We ran hybrid DFT (HSE06) on a neutral P vacancy defect in triclinic MgNa3HP2O8 (P-1, no. 2) (45-atom cell) (remark: doubtful) and found that its calculated widest gap near the Fermi level is 3.419 eV.
When neutral Au on the S site (site 3 of 4) in triclinic AuAsS4 (P-1, no. 2) (36-atom cell) is calculated with HSE06+D3(BJ) (remark: doubtful), the calculated widest gap near the Fermi level is 0.843 eV.
When the neutral Cu interstitial in trigonal MnS2O6F2 (P-3, no. 147) (33-atom cell) is calculated with HSE12 (remark: doubtful), the calculated widest gap near the Fermi level is 3.486 eV, the calculated gap between filled and empty levels is 3.486 eV, the net spin moment of the cell is 14 μB and the largest spin moment on one atom is 4.666 μB.
When trigonal AlGa3B4N8 (P3m1, no. 156) is calculated with DD-RSH-CAM, the calculated widest gap near the Fermi level is 5.083 eV and the calculated gap between filled and empty levels is 5.083 eV.
We ran hybrid DFT (HSE06) on a C-on-N substitution (next to 1 In, 3 Sc and 2 Y) in orthorhombic In3Sc3Y2N8 (Cmm2, no. 35) (1 in 16) (remark: doubtful) and found that its calculated widest gap near the Fermi level is 1.155 eV.
We ran hybrid DFT (HSE06) on a neutral S vacancy defect (next to 4 Cd) in cubic ordered Cd0.5Zn0.5S (F-43m, no. 216) (32-atom cell) and found that its calculated widest gap near the Fermi level is 2.416 eV and its calculated gap between filled and empty levels is 2.416 eV.
We ran DFT-PBEsol on a neutral P vacancy (next to 1 Al and 3 Ga) in Ga5AlN4P2 (R3) (24-atom cell) and found that its calculated widest gap near the Fermi level is 0.626 eV and its calculated gap between filled and empty levels is 0.000 eV.
When Ge substituting for Pb in FrPbF3 (Pm-3m) (1 in 7) is calculated with hybrid DFT (HSE06), the calculated widest gap near the Fermi level is 3.574 eV and the calculated gap between filled and empty levels is 3.574 eV.
When KIn2ClBr2 (I4/mmm) is calculated with DFT-PBEsol, the calculated widest gap near the Fermi level is 1.342 eV and the calculated gap between filled and empty levels is 1.342 eV.
When naquite (FeSi) is calculated with hybrid DFT (HSE06), the calculated widest gap near the Fermi level is 1.460 eV and the calculated gap between filled and empty levels is 1.460 eV. Experimentally, FeSi (P213) has a band gap of 0.06 eV (ε, B20).
When a Se-on-Ag substitution (site 1 of 2) in orthorhombic Ag3PS4 (Pmn21, no. 31) (1 in 12) is calculated with hybrid DFT (HSE06), the calculated widest gap near the Fermi level is 1.658 eV, the calculated gap between filled and empty levels is 0.821 eV, the net spin moment of the cell is 1 μB and the largest spin moment on one atom is 0.342 μB. In the lab, undoped Ag3PS4 (Pmn21) shows a band gap of 2.43 eV (powder, diffuse reflectance).
When neutral interstitial Mn in rhombohedral MnBaS2O8 (R-3, no. 148) (36-atom cell) is calculated with DFT (r2SCAN), the calculated widest gap near the Fermi level is 1.736 eV.